Calculated properties

Ga2NAs (R3m), +1.6% biaxial strain parallel to (0001) by DFT-r2SCAN => lattice parameter a 3.652 angstrom, lattice parameter c 17.85 angstrom, mass per unit volume 5.518 g/cm^3, mean NN distance 2.106 angstrom, min. N–1NN distance 1.950 angstrom, longest N bond length in the first coordination shell 2.174 angstrom
Ba2Ca2ZnCu (Amm2) by DFT-PBEsol => electronic density of states near the Fermi level (within about 0.2 eV) 1.011 states/eV per atom
Y2Ag2In3 (C2/m) by r2SCAN+rVV10 => E_form -0.44 eV/atom
Mg6S5Se (C2/m) by MACE-MPA-0 (machine-learned potential) => lowest optical phonon frequency at Γ (imaginary shown as negative) 120.9 cm⁻¹
GaAl5P4As2 (Cm), -1% biaxial strain in the (001) plane by DFT-r2SCAN => lattice parameter a 14.38 angstrom, lattice constant b 3.869 angstrom, lattice parameter c 9.392 angstrom, mass per unit volume 3.159 g/cm^3, mean NN distance 2.372 angstrom, min. P–1NN distance 2.350 angstrom
Sr8SnPbO12 (R-3), +2% uniaxial strain along [11-20] by DD-r2SCANH => calculated band gap 4.63 eV
KRb3Na2Ir2Br12 (Cm) by DFT-PBEsol => volume 32.6 A^3/atom
A15 V3Sn (Pm-3n) by BEEF-vdW => electronic density of states near the Fermi level (within about 0.2 eV) 1.662 states/eV per atom
Tl2Ti2O7 (C2/m) by SevenNet-l3i5 (machine-learned potential) (remark: without LO-TO splitting) => highest phonon wavenumber at q = 0 (without LO–TO splitting) 786 cm⁻¹
SrPd2SnP (I4mm), -1.2% biaxial strain parallel to (001) by DFT-r2SCAN => electronic density of states near the Fermi level (within about 0.2 eV) 0.444 states/eV per atom, strain energy Es 2.297 meV atom⁻¹, mean in-plane stress σ∥ (positive = tensile) -1.347 GPa
CaSn2S3 (I4/mmm) by DFT-r2SCAN => orientationally averaged effective hole mass (harmonic average) 0.087 mₑ
Tl3AgH4 (Imm2) by DFT-r2SCAN (remark: doubtful) => lattice constant b 7.896 angstrom
Tl2LiAlH6 (Fm-3m) by TASK => conduction-band effective mass 0.29 mₑ
CrRu (Pm-3m) by DFT-PBEsol => C12 252.4 GPa, C44 143.7 GPa, maximum local spin moment 1.678 μB, Poisson's ratio (Voigt–Reuss–Hill average) 0.399
Nb7Mo (P4/mmm) by SevenNet-0 (machine-learned potential) => C44 2.70 GPa, Poisson's ratio (Voigt–Reuss–Hill average) 0.475, longitudinal sound velocity vl (polycrystalline) 4.878 km/s, S-wave velocity of the polycrystalline material 1.062 km/s, elastic Debye temperature θD 137.9 K
molybdenum disulfide (MoS2) (P-6m2), under 2 GPa by DFT (LDA) => volume 16.9 A^3/atom [experiment: MoS2 (R3m) at ambient pressure: volume 17.73 Å³/atom (diffraction)]